{"formula": "MoSe2", "sg": "P21/m, no. 11", "case": "ultrathin sheet, 1 layer", "xc": "DFT (LDA)", "work function [eV]": 5.37, "expt.": "MoSe2 (hexagonal monolayer, P63/mmc): work function = 4.35 eV (monolayer, film, 300 K, UPS)"}
{"formula": "CoMnTiV", "sg": "P4mm, no. 99", "case": "(110) face, 6.2 Å film", "xc": "DFT-PBE", "work function [eV]": 4.45}
{"formula": "CuScSi", "sg": "P-62m, no. 189", "case": "(10-10) face, 11.0 Å film", "xc": "DFT-PBEsol", "work function [eV]": 3.22}
{"formula": "CoGe3Pd2Ti3", "sg": "Amm2, no. 38", "case": "(110) face, 3.5 Å film", "xc": "DFT-PBE", "work function [eV]": 4.17}
{"formula": "C11b Si2W", "case": "(110) face, 9.1 Å film", "xc": "DFT-PBE", "work function [eV]": 4.32, "expt.": "Si2W (I4/mmm): work function = 4.7 eV (approximate mid-value of reported values)"}
{"formula": "NiAs-type BiNi", "sg": "P63/mmc, no. 194", "case": "(11-20) face, 4.1 Å film", "xc": "DFT-PBEsol", "work function [eV]": 3.89}
{"formula": "SeTi", "sg": "Pnma, no. 62", "case": "(001) face, 9.4 Å film", "xc": "DFT-PBE", "work function [eV]": 3.94}
{"formula": "MnP-type NiSi", "sg": "Pnma, no. 62", "case": "(100) face, 5.0 Å film", "xc": "DFT (LDA)", "work function [eV]": 5.08, "expt.": "NiSi (Pnma): work function = 4.7 eV"}
{"formula": "rock-salt HfN", "sg": "Fm-3m", "case": "(001) surface, 15.9 Å film", "xc": "optB88-vdW", "work function [eV]": 2.28, "expt.": "HfN (Fm-3m): work function = 3.7 eV"}
{"formula": "LaMnRuSi2", "sg": "I-4m2", "case": "(100) surface, 8.1 Å film", "xc": "DFT-PBEsol", "work function [eV]": 3.94}
{"formula": "Ni2GeSi", "sg": "Pmn21", "case": "(100) surface, 6.8 Å film", "xc": "DFT-PBE", "work function [eV]": 4.60}
{"formula": "CoRuSi2", "sg": "P21, no. 4", "case": "(001) face, 9.1 Å film", "xc": "DFT (LDA)", "work function [eV]": 4.77}
{"formula": "CsCl-type AlRu", "case": "(110) face, 12.6 Å film", "xc": "revPBE", "work function [eV]": 4.58}
{"formula": "iridarsenite (As2Ir)", "sg": "P21/c, no. 14", "case": "(001) face, 11.4 Å film", "xc": "HSEsol", "work function [eV]": 4.95}
{"formula": "C54-Si2Ti", "case": "(001) face, 10.6 Å film", "xc": "DFT-PBE", "work function [eV]": 3.71, "expt.": "Si2Ti (Fddd): work function = 3.95 eV"}
{"formula": "2H-S2Ta", "sg": "P63/mmc, no. 194", "case": "ultrathin sheet, 5 layers", "xc": "r²SCAN+D3(BJ)-ATM", "work function [eV]": 6.09, "expt.": "S2Ta (P63/mmc): work function = 5.6 eV"}
{"formula": "CoCuSi2", "sg": "Pmc21, no. 26", "case": "(010) face, 16.9 Å film", "xc": "DFT-r2SCAN", "work function [eV]": 3.97}
{"formula": "CMoN2Ta2", "sg": "Amm2, no. 38", "case": "(010) face, 18.2 Å film", "xc": "DFT-PBEsol", "work function [eV]": 4.44}
{"formula": "C3HfTa2", "sg": "Immm, no. 71", "case": "(001) face, 19.2 Å film", "xc": "DFT-r2SCAN", "work function [eV]": 4.17}
{"formula": "TaSe2", "sg": "P63/mmc", "case": "sheet, 3 layers", "xc": "DFT (LDA)", "work function [eV]": 5.70, "expt.": "TaSe2 (P63/mmc): work function = 5.5 eV (film, 4 layers, in-situ ultraviolet photoemission)"}
{"formula": "CrB-type BNi", "case": "(001) face, 8.9 Å film", "xc": "r²SCAN+rVV10", "work function [eV]": 5.28}
{"formula": "CO2Si2", "case": "gallium on the silicon site in a sheet, 1 in 8", "xc": "PBE+D3(BJ)", "remark": "doubtful", "work function [eV]": 7.21}
{"formula": "GeSiTi", "sg": "Fdd2, no. 43", "case": "(100) face, 3.7 Å film", "xc": "DFT-PBEsol", "work function [eV]": 3.99}
{"formula": "NbP", "sg": "I41md, no. 109", "case": "(110) face, 7.0 Å film", "xc": "rSCAN", "work function [eV]": 3.93}